MACE-MPA-0 (machine-learned potential) predicts that Rh2Sb (space group Fm-3m) has an average volume per atom of 18.2 A^3/atom. In experiments on Rh2Sb (Pnma), the volume is 15.89 Å³/atom (diffraction).
LDA predicts that Zn4AsPN6 (space group Cm) has a heat of formation of -0.66 eV atom⁻¹.
PBEsol on HSE06 bands with spin–orbit coupling predicts that ordered CaS0.5Se0.5 (space group P4/mmm) has a μ_n (directional avg., T = 300 K) of 66.88 cm²/Vs, an ab-plane electron mobility μ_e at room temperature of 68.47 cm²/Vs, an electron mobility along the c axis at room temperature of 63.70 cm²/Vs, a μ_n (∥ strain plane, avg., 300 K) of 68.47 cm²/Vs, an electron mobility perpendicular to the strained plane at room temperature of 63.70 cm²/Vs and a hole mobility at room temperature averaged over x, y and z of 36.52 cm²/Vs.
GLLB-SC predicts that RuAsSe (space group P21/c) has a calculated min. direct gap of 1.282 eV.
r2SCAN predicts that MoPt2Au (space group P4/mmm) (keeping the MoPt2Cu lattice) has a mean nearest-neighbour distance of 2.673 Å and an average Au-site bond length (12 nearest neighbors) of 2.766 Å.
SCAN predicts that ordered LaAl0.5In0.5O3 (space group R-3) has a calculated min. direct gap of 5.067 eV.
LDA gives 2H-tungsten diselenide (at a pressure of 3 GPa) a calculated E_gap of 0.65 eV. Experimentally, WSe2 (P63/mmc) at ambient pressure has a band gap of 1.2 eV (indirect).
PBEsol predicts that ordered Rb0.5K0.5NaSe (space group P4mm) has a softest optical mode frequency at q = 0 (negative if unstable) of 66.81 cm⁻¹, an average high-frequency dielectric constant of 3.994, a n_∞ (orientational average) of 1.998 and a birefringence (n_e − n_o) of -0.010.
r2SCAN predicts that Ni3In2Ge (space group P6/mmm) has a crystallographic density D_x of 8.251 g/cm^3, a mean nearest-neighbour distance of 2.548 Å, an a of 4.984 Å, a c-axis lattice parameter of 4.475 Å and an average Ge-site bond length (6 nearest neighbors) of 2.492 Å.
r2SCAN gives Cs2Sr2BiAs (space group P4mm) an average volume per atom of 46.0 A^3/atom.
mBEEF gives Ag3Cd2BiO6 (space group C2/m) a mean density of states in a window of roughly ±0.4 eV centred on E_F of 0.200 states/eV per atom.
LDA predicts that BaSrMo2O8 (space group Pm) (+1.6% biaxial strain in the (100) plane) has a total energy per atom referenced to zero strain of 1.262 meV atom⁻¹ and a ⟨σ_∥⟩ (tension positive) of 0.878 GPa.
PBEsol predicts that delafossite PdCoO2 (space group R-3m) (shear strain of +1.2% between the [11-20] and [1-100] directions) has a mean density of states in a window of roughly ±0.2 eV centred on E_F of 0.190 states/eV per atom, an avg. Fermi velocity v_F of 4.485 10⁵ m/s, an intraband plasma frequency ω_p (isotropic average) of 3.562 eV, a ⟨ρλ⟩ (orientational average) of 22.56 10⁻¹⁶ Ω m², a total energy per atom referenced to zero strain of 0.397 meV atom⁻¹ and a shear stress of 1.098 GPa. Experimentally, unstrained PdCoO2 (R-3m) has a plasma energy of 4.13 eV (in the basal plane, Drude-Lorentz fit to infrared conductivity).
r2SCAN gives Zr3Sc3Ru2Pd4 (space group I4/mmm) an incompressibility of 146 GPa.
r2SCAN predicts that LaRuCoAs2 (space group I-4m2) (keeping the SrRuCoAs2 lattice) has a calculated E_gap of 0.00 eV.
LDA (VWN) predicts that Cu3O (space group P-31m) (at a pressure of 12 GPa) has a mean density of states in a window of roughly ±0.2 eV centred on E_F of 0.219 states/eV per atom.